Computed values

Q: What does HSE06 give for Ca1 Mo1 O6 Sr2 (P2_1/c, #14)?
A: The calculated bandgap energy is 3.8 eV.
In the lab, it shows a band gap of 2.7 eV (powder, diffuse reflectance).

Q: What does HSE06 give for Sr7Ti12SnO32 (Cm)?
A: The calculated bandgap energy is 2.8 eV.

Task: estimate the r2SCAN+rVV10 result for HgGa4Sb4Te (Imm2).
Answer: calculated bandgap energy 0.2 eV

Q: What does an optimally tuned hybrid with spin-orbit coupling give for CuIn2S3I (Cm)?
A: The calculated bandgap energy is 1.9 eV.

Q: What does an optimally tuned hybrid with spin-orbit coupling give for Li3 S27 Sb17 (P1, #1)?
A: The calculated bandgap energy is 1.4 eV.

Q: What does an optimally tuned hybrid with spin-orbit coupling give for ordered CdSiAs0.5P1.5 (C2, #5)?
A: The calculated bandgap energy is 2.0 eV.

Q: What does HSE06 give for Bi3 Mo1 O36 Ta12 (P1, #1)?
A: The calculated bandgap energy is 3.0 eV.

Q: What does r2SCAN+rVV10 give for Er1 Te2 Tl1 (R-3m, #166) (remark: 4f levels left out)?
A: The calculated bandgap energy is 0.8 eV.

Q: What does HSE06 give for Ba4 Bi4 Ti1 (P-43n, #218)?
A: The calculated bandgap energy is 1.4 eV.

Q: What does r²SCAN give for LaPt2Al2 (P4/nmm)?
A: The calculated bandgap energy is 0.0 eV.

Task: estimate the HSE06 result for Al1 C1 O1 Sc1 (P6_3mc, #186).
Answer: calculated bandgap energy 2.2 eV

Q: What does r2SCAN+rVV10 give for Hg24 Rh1 Se32 Zn7 (I-42m, #121)?
A: The calculated bandgap energy is 0.0 eV.

Q: What does HSE06 give for Cd1 In4 Sb4 Se1 (R3m, #160)?
A: The calculated bandgap energy is 0.3 eV.

Task: estimate the HSE06 result for neodymium(III) tungstate (C2/c, #15) (remark: 4f levels left out).
Answer: calculated bandgap energy 5.3 eV

Q: What does HSE06 give for Mg7PtV8O16 (P-1)?
A: The calculated bandgap energy is 1.2 eV.

Q: What does HSE06 give for Cl6 Na3 Sm1 (R3, #146) (remark: 4f levels left out)?
A: The calculated bandgap energy is 6.6 eV.

Task: estimate the PBEsol result for Ca7 Ga3 N2 (Cmmm, #65).
Answer: calculated bandgap energy 0.0 eV

Q: What does DD-r2SCANH with spin-orbit coupling give for ordered Cd0.6Zn0.4Te0.2S0.8 (Imm2, #44)?
A: The calculated bandgap energy is 1.7 eV.

Q: What does GW (G0W0@HSE06) give for CaFe2O4-type BaDy2O4 (start: HSE06) (remark: 4f levels left out)?
A: The calculated bandgap energy is 5.8 eV.

Task: estimate the HSE06 result for cubic lead hafnium oxide.
Answer: calculated bandgap energy 3.5 eV
Experiment gives PbHfO3 (perovskite, Pbam) a band gap of 3.4 eV (optical measurement).

Task: estimate the HSE06 result for Al1 Mg1 O4 Sc1 (P2/m, #10).
Answer: calculated bandgap energy 5.9 eV

Q: What does HSE06 give for Hg2CdZnS4 (I-42m)?
A: The calculated bandgap energy is 1.4 eV.

Q: What does HSE06 give for CdMo6Se8 (R-3)?
A: The calculated bandgap energy is 0.0 eV.

Q: What does an optimally tuned hybrid with spin-orbit coupling give for Cu1 La1 S1 Te1 (P2_1/c, #14)?
A: The calculated bandgap energy is 1.0 eV.

Task: estimate the HSE06 result for Ca4HgSe5 (R3m).
Answer: calculated bandgap energy 1.3 eV

Task: estimate the HSE06 result for Cl2 Hg1 K1 N1 O3 (P6_3/mmc, #194).
Answer: calculated bandgap energy 4.9 eV

Task: estimate the r2SCAN+rVV10 result for Cu1 Sb3 Sn2 (Cm, #8).
Answer: calculated bandgap energy 0.0 eV

Q: What does PBEsol give for Ag1 Ni1 Ti4 (P4/mmm, #123)?
A: The calculated bandgap energy is 0.0 eV.

Task: estimate the r2SCANh result for Ir1 O5 V1 (C2/c, #15).
Answer: calculated bandgap energy 0.9 eV

Task: estimate the HSE06 result for As1 In1 Te3 (R3m, #160).
Answer: calculated bandgap energy 0.4 eV

Q: What does HSE06 give for Bi8 Ge7 Pb1 Se20 (P3m1, #156)?
A: The calculated bandgap energy is 0.9 eV.

Task: estimate the an optimally tuned hybrid with spin-orbit coupling result for kesterite Ag2ZnGeS4.
Answer: calculated bandgap energy 2.5 eV
In experiments on Ag2ZnGeS4 (phase not stated), the band gap is 2.5 eV (powder).